Simulation summary

hexagonal cerium sesquioxide by r2SCAN+D4 → heat of formation -3.7 eV atom⁻¹ [measured: formation enthalpy -429.31 kcal/mol (hexagonal, 298.15 K, oxygen bomb calorimetry)]
Mn5Si3-type Zr5Si3 [P63/mcm] by optB88-vdW → longitudinal elastic wave velocity 6.36 km/s, transverse acoustic velocity 3.70 km/s, Debye temperature (ΘD) 455 K [measured: Debye temperature 434 K (calorimetric, low-temperature specific heat)]
Lu2O3 [Ia-3] by HSE06+D3 → heat of formation -3.8 eV atom⁻¹ [measured: formation enthalpy -3.893 eV/atom (C-type)]
diaspore (aluminium oxyhydroxide) [#62] by PBEsol → C33 275 GPa, C44 93.9 GPa, C66 128 GPa
CuFeSe2 (copper iron selenide) [#111] by B3LYP (remark: in its own antiferromagnetic order) → magnetization M 0.0 Bohr magnetons per atom
Ca3Cr2Si3O12 [Ia-3d] by r2SCAN → average volume per atom 11 Å^3/atom [measured: volume 10.79 Å³/atom (diffraction)]
rocksalt quicklime, using the r²SCAN-relaxed structure by B3LYP → calculated energy gap 5.7 eV [measured: band gap 7.03 eV]
Eu2O2(SO4) (europium oxysulfate) [#15] by vdW-DF2 → unit cell dimension a 14.143 angstrom, unit-cell edge length b 4.297 angstrom, unit-cell parameter c 8.367 angstrom, β angle 107.63 degrees
YNi2B2C (yttrium nickel borocarbide) [#139] by r2SCAN+D4 → magnetization M 0.0 Bohr magnetons per atom
C40 niobium disilicide [#180] by optB86b-vdW → unit cell dimension a 4.805 angstrom, unit-cell parameter c 6.606 angstrom [measured: a = 4.785, c = 6.576 Å (CrSi2 type (C40), X-ray diffraction)]
cubic perovskite KTO by revPBE → top Γ-point phonon frequency ν_max with the long-range dipole-dipole (LO-TO) correction 739 cm^-1
Mo [Im-3m] by PBEsol → longitudinal elastic wave velocity 6.59 km/s, transverse acoustic velocity 3.49 km/s, Debye temperature (ΘD) 466 K [measured: longitudinal speed of sound 6250 m/s (298 K), transverse speed of sound 3350 m/s, or 3.35 km/s (298 K), Debye temperature 380 K (approximate value)]